Simulation summary

Calculations on Zr3CuAs (#63) with DFT-r2SCAN (remark: doubtful: it relaxed to a cell whose proportions differ from the given one's by over 8%) yield a volume of 20.6 Å³/atom.
With DFT (LDA), we obtain for tetragonal InTe (I4/mcm) (+2.4% uniaxial strain along [001]) a reflectance at 589 nm of 54.11 %, a refractive index at 589 nm of 5.314, an extinction coefficient at 589 nm of 2.541, a refractive index at 193 nm of 0.896 and an extinction coefficient at 193 nm of 2.087.
With DFT-PBEsol, we obtain for 9R-barium germanate a bulk modulus of 123 GPa.
Calculations on Cu2ZnCdGa2S6 (#1) (under biaxial strain of -2.4% in the (001) plane) with DFT-r2SCAN yield a volume of 19.2 Å³/atom.
Calculations on Pt3CuNiAl3 (I4mm) (+1% biaxial strain in the (100) plane) with DFT-r2SCAN yield a lattice constant c of 14.65 Å, a density of 11.57 g/cm³, a mean distance to the nearest neighbour of 2.523 Å, a shortest distance from Ni to its first shell of neighbours of 2.523 Å, a longest distance from Ni to its first shell of neighbours of 2.857 Å and a strain normal to the (100) plane of -0.865 %.
With PET-OMAD-S (machine-learned potential), we obtain for AgCu3S2 (#166) a formation energy of 0.02 eV/atom.
Calculations on TaTi3Si4C8 (#160) (2 GPa) with DFT-r2SCAN yield a lattice constant a of 3.178 Å, a lattice constant c of 64.43 Å, a density of 4.712 g/cm³, a mean distance to the nearest neighbour of 1.931 Å, a shortest distance from Si to its first shell of neighbours of 1.888 Å and a longest distance from Si to its first shell of neighbours of 1.933 Å.
Calculations on ScCuTe2 (#166) with r2SCAN+rVV10 (remark: doubtful: the gap is so narrow that the bands may be crossed or inverted) yield a theoretical band gap of 0.12 eV.
With mTASK, we obtain for PbBiTe3 (#162) (in the GeBiTe3 lattice) a density of states within about 0.2 eV of the Fermi level of 0.121 states/eV per atom.
Calculations on LaZnAl2Ge (#107) with PET-OMAD-S (machine-learned potential) yield a formation energy of -0.44 eV/atom.
With HSE06+D3, we obtain for HfZr3S3Se5 (#8) a theoretical band gap of 1.13 eV.
Calculations on zircon-type scandium vanadate (#141) (-1.2% [001] uniaxial strain) with DFT-PBEsol yield a theoretical band gap of 2.62 eV. When unstrained ScVO4 (I41/amd) is measured, the optical gap is 3.49 eV (77 K, lowest band of the luminescence excitation spectrum).
With rev-vdW-DF2, we obtain for PtWSe4 (R-3m) a volume of 21.9 Å³/atom.
Calculations on Hf3VCo4 (#123) (under biaxial strain of +1% in the (001) plane) with DFT-r2SCAN yield a volume of 15.1 Å³/atom.
Calculations on Pb2Cr3As2O2 (#119) (-3% biaxial strain parallel to (001), zero out-of-plane strain) with DFT (LDA) yield a net magnetic moment of 0.36 μB/atom.
Calculations on ZrCrSi4C6 (#25) (uniaxial [001] strain of -3%, laterally clamped) with DFT-r2SCAN yield a density of states within about 0.4 eV of the Fermi level of 0.146 states/eV per atom, a spin polarisation near the Fermi level of 51.20 %, a largest spin moment on one atom of 2.058 μB, an energy relative to the unstrained cell of 11.25 meV/atom and a uniaxial stress, positive in tension of -10.48 GPa.
Calculations on MnFe2Co4Pt2 (#156) with DFT-PBEsol yield a net magnetic moment of 1.61 μB/atom.
With PET-OMat-S (machine-learned potential), we obtain for gallium vanadate (#30) a volume of 10.2 Å³/atom.
With HSE12s+SOC, we obtain for Sr2Ag2PSb (#187) (under biaxial strain of +1.5% in the (10-10) plane) an energy relative to the unstrained cell of 3.309 meV/atom and a mean in-plane stress, positive in tension of 1.305 GPa.
With MACE-MPA-0 (machine-learned potential), we obtain for Ca2HfTi3Ir4 (C222) a lowest optical phonon at the zone centre (negative if imaginary) of 68.89 cm⁻¹.
With DFT-PBEsol, we obtain for Hf2Ti4PdSb (#6) a density of states within about 0.2 eV of the Fermi level of 0.959 states/eV per atom.
With PET-OMat-S (machine-learned potential), we obtain for Ni2AuSn4 (#166) a volume of 20.3 Å³/atom.
With DFT-r2SCAN, we obtain for Sr2ScNbO6 (#225) a mean electron effective mass of 0.62 m_e.
With PBEsol+DMFT, we obtain for CoSnF6 (#148) a largest lasting moment of a d shell in the paramagnet of 2.922 μB and a largest instantaneous moment of a d shell of 2.936 μB.